1. NpBi2 [No. 64]: DFT (r2SCAN) maximum local moment m_max 3.88 Bohr magnetons, μ_0M 0.00 T, magnitude of the spin polarization at the Fermi level 0.0 %, ferromagnetic stabilization energy relative to the lowest competing magnetic order -8 meV per magnetic atom
2. zinc-doped GaAs containing 50 mol% GaP, with a dopant concentration of 10^19.3 cm⁻³, after growth in 10^−1 bar of hydrogen at 1000 °C and anion share 0.6 followed by annealing at 475 °C: VASP (PBEsol with hybrid band edges) (remark: in holes, at the solubility limit) log₁₀(doping limit/cm⁻³) 19.84
3. Ir/Co3/Pt1/Cu2 stack under +0.4% strain: Quantum ESPRESSO (ultrasoft) φ 4.65 eV, W_sep of the cap 4.29 J/m²
4. Cu on Pd(100) (strain −2%, substrate temperature 470 K, deposition rate 0.65 ML/s): VASP (PBE) E_diff (terrace) 0.631 eV, step-descent barrier 0.490 eV, decimal logarithm of the island density per square centimetre 12.15, uncovered seed fraction at 1 ML 0.776 %, proportion of atoms substituted into the seed layer by exchange 0.2 %
5. La9Ru4In5 [No. 139]: DFT (r2SCAN) ρ 7.46 g/cc, decomposition energy ΔE_d (compound minus competing phases) -3 meV per atom, atomization energy per atom 4.56 eV per atom, total density of states (TDOS) at E_F 0.69 per eV per atom
6. CsTlCl3 [No. 225]: hybrid DFT (HSE06) calculated smallest direct gap 2.16 eV
7. RbSn2F5 [No. 11]: r2SCAN+rVV10 ρ 4.68 g/cc, decomposition energy ΔE_d (compound minus competing phases) 40 meV per atom, atomization energy per atom 4.12 eV per atom
8. GaAs, doped with 10^16.4 cm⁻³ C, grown at 500 °C with anion share 0.2 and 10^−1 bar of hydrogen, annealed at 400 °C: VASP (PBEsol) (remark: an upper limit) log10 of the compensating charge concentration in cm⁻³ 12
9. HfCl [No. 166]: r2SCAN+rVV10 V/N 21.6 Å³ per atom
10. SrBeF4 [No. 141]: DFT (r2SCAN) weighted surface energy γ̄ (Wulff shape) 0.52 J/m², fraction of the Wulff shape covered by the predominant {hkl} family 60 %, degree of flatness of the equilibrium particle shape 1, degree of elongation of the equilibrium particle shape 1.85, sphericity (Wulff construction) 0.85, formation energy of a 5 nm nanoparticle -3.836 eV per atom
11. kieserite-type MgSeO4·H2O [No. 15]: DFT (r2SCAN) total magnetic moment per atom 0.00 μB per atom
12. Ac3SbSe3 [No. 9]: r2SCAN+rVV10 total magnetic moment per atom 0.00 μB per atom
13. CuAlSiTe4(100) surface [No. 82]: band alignment (HSE06, as a correction to r2SCAN+rVV10) limiting carrier injection barrier from rutile TiO2 (HSE06) -2.17 eV, electron barrier height Φ_e from rutile-phase TiO2 at the lowest-energy face calculated with HSE06 0.24 eV, HSE06 valence band offset E_v(rutile TiO2) − E_v(material) -2.17 eV
14. LaGdCu4 [P6/mmm]: DFT (r2SCAN) maximum local moment m_max 7.11 Bohr magnetons, μ_0M 0.00 T, magnitude of the spin polarization at the Fermi level 0.0 %, ferromagnetic stabilization energy relative to the lowest competing magnetic order -7 meV per magnetic atom
15. WReB4 [No. 187]: DFT (r2SCAN) total magnetic moment per atom 0.00 μB per atom
16. BN [Fmm2]: r2SCAN+D4 total magnetic moment per atom 0.00 μB per atom
17. YNiAl [No. 189]: DFT (r2SCAN) ρ 5.35 g/cc, decomposition energy ΔE_d (compound minus competing phases) 8 meV per atom, atomization energy per atom 4.71 eV per atom, total density of states (TDOS) at E_F 0.78 per eV per atom
18. KNaMoO4 [No. 62]: G₀W₀@r2SCAN (with r2SCAN's spin-orbit coupling added) calculated direct QP gap (G₀W₀+SOC) 7.70 eV, calculated minimum direct gap minus fundamental gap from G0W0 with spin-orbit coupling 0.00 eV
19. Ag2ZnBr4 [No. 70]: r2SCAN+D4 total magnetic moment per atom 0.00 μB per atom
20. Be2SiO4 [No. 122]: DFT (r2SCAN) total magnetic moment per atom 0.00 μB per atom
21. Li3InO3 [No. 148], H interstitial: the study of a defect in HSE06 (on r2SCAN's structures) HSE06 donor charge transition level below the conduction band minimum 0.09 eV, HSE06 acceptor ionisation energy of the defect, measured from the top of the valence band 4.68 eV, depth of the deepest CTL from the closest band edge (HSE06 hybrid functional) 0.09 eV
22. BaMg3SnBiF [No. 129], ion: Mg, by: vacancy, directions: 1: r2SCAN (on a learned potential's structures, which DFT didn't relax again where its forces were small, with any size correction from that potential's own relaxations) magnesium vacancy migration energy 0.60 eV
23. PbCdBr3 [P-3m1], (0001) surface: r2SCAN+rVV10 specific surface energy 0.10 J/m²
24. Li3Ba4AlP2 [No. 160]: BEEF-vdW maximum local moment m_max 0.08 Bohr magnetons, μ_0M 0.03 T, magnitude of the spin polarization at the Fermi level 3 %
25. K2NiF4-type Cs2CdCl4 [I4/mmm], S on Cl's site: r2SCAN+rVV10, against HSE06's band edges donor transition level below the conduction band minimum 2.96 eV, dopant's acceptor transition level relative to the VBM 2.37 eV, deepest defect level measured from the nearest band edge 2.18 eV
26. CaPb3 [No. 221]: r2SCAN+rVV10 V/N 29.0 Å³ per atom [lab value: volume = 29.25 Å³/atom (diffraction)]
27. CaNi4Al2 [P42/mnm]: DFT (PBE) ρ 5.39 g/cc, decomposition energy ΔE_d (compound minus competing phases) 101 meV per atom, atomization energy per atom 4.33 eV per atom, total density of states (TDOS) at E_F 0.57 per eV per atom
28. Cs3ScBr6 [No. 15]: r2SCAN+rVV10 E_ST (hole) 0.74 eV, self-trapped hole level depth 2.16 eV
29. CdTe with 50% ZnTe, doped with 10^16.8 cm⁻³ P, grown at 750 °C with anion share 0.15 and 10^0 bar of hydrogen, annealed at 400 °C: VASP (PBEsol with hybrid band edges) log₁₀ of the valence-band hole concentration in cm⁻³ 16.77, log10 of the compensating charge concentration in cm⁻³ 14.93, supersaturation expressed as a chemical potential difference -0.679 eV
30. TiAuSn [F-43m]: r2SCAN+rVV10 total magnetic moment per atom 0.32 μB per atom
31. InAs deformed to +1.3% strain: HSE with spin-orbit coupling, exact exchange interpolated by composition lowest indirect valley (X or L) energy above the direct valley 1.21 eV
32. NiO/MgO/MgO/Ag(100) heterostructure (ε = −0.2%): VASP (PBE+U) φ 3.67 eV, ordering energy (ΔE_ord) 48.0 meV, work of separation (WoS) 0.398 J/m²